Calculated properties

- ordered ZnSe0.75S0.25 (P-43m), nitrogen substitutional on sulfur (NS): r2SCAN with HSE06 band edges trap level Et − Ev (0/1-) 0.12 eV, trap depth Ec − Et (0/1-) 2.46 eV
- SrTiSiO5 (C2/c), Li on Sr's site: r2SCAN with HSE06 band edges unpaired electron number in the q = +2 state 1, unpaired electron number in the q = +1 state 0.00, unpaired electron number in the q = 0 state 1, unpaired electron number in the q = -1 state 0.00
- Sr3O(CO4) (I4/mcm), interstitial lithium atom (Li_i): r2SCAN with HSE06 band edges (remark: further charges may be stable) zero-phonon energy for hole capture at a centre of charge 0 5.53 eV, E_rel (h⁺ capture at q = 0) 1.37 eV, mean phonon energy Eph for capture of a hole by the 0 charge state 50 meV, classical NMP hole-capture barrier (initial charge state 0) 3.15 eV, emission peak energy for radiative hole capture in charge state 0 4.16 eV, 300 K emission peak width (FWHM) for capture of a VBM hole by the 0 charge state 0.71 eV
- MgHgTe2 (R3m), (01-18) surface, ending in MgHgTe2 over MgHgTe2: r2SCAN+rVV10 average surface energy of the two slab faces 0.35 J/m2, tensile surface stress averaged over both faces and all in-plane directions 0.3 N/m
- copper(I) dicyanamide(110) (Cmcm), N-terminated, with 2 C beneath: r2SCAN+rVV10 surface formation energy 0.18 J/m2
- CsTmS2 (R-3m), magnesium substitutional on thulium (MgTm): r2SCAN+rVV10 with HSE06 band edges zero-phonon line for electron capture in charge state 0 2.41 eV, relaxation energy for electron capture in charge state 0 0.79 eV, mean energy of the phonons coupled to electron capture by a center of charge 0 26 meV, HR factor S, lower limit (e⁻ capture, charge state 0) 30.6, classical CC-diagram barrier to nonradiative electron trapping by a defect of charge 0 0.83 eV, luminescence band maximum for radiative capture of an electron by the defect with charge 0 1.62 eV
- C-type scandium oxide: r2SCAN meta-GGA cell volume per atom 11.9 Å³ per atom [expt.: volume 11.92 Å³/atom (diffraction)]
- NiPt3 (P4/mmm), isolated Al impurity: r2SCAN meta-GGA (remark: it replaces Ni) enthalpy of solution at saturation 0.13 eV, misfit volume ΔV 1.5 Å³ per solute atom
- LaV(PO4)2(101) (C2), terminated by 4 O, with P beneath, from the bulk band edges: r2SCAN+U E_vac − E_CBM 4.01 eV
- Na5WO4N(110) (Cmc21), terminated by half a plane of Na, with N, O, half a plane of Na and NaWO beneath: r2SCAN meta-GGA outward displacement of the outermost Na atoms relative to the slab centre -0.01 Å
- chalcopyrite silver aluminum selenide(101), Se-terminated, with Al beneath, from the bulk band edges: HSE06 hybrid DFT ionisation energy 6.46 eV
- GeSi2As3 (C2/m): r2SCAN+rVV10 layer thickness between outermost atomic planes 4.95 Å, bulk interlayer spacing 7.01 Å, shortest interlayer contact 3.63 Å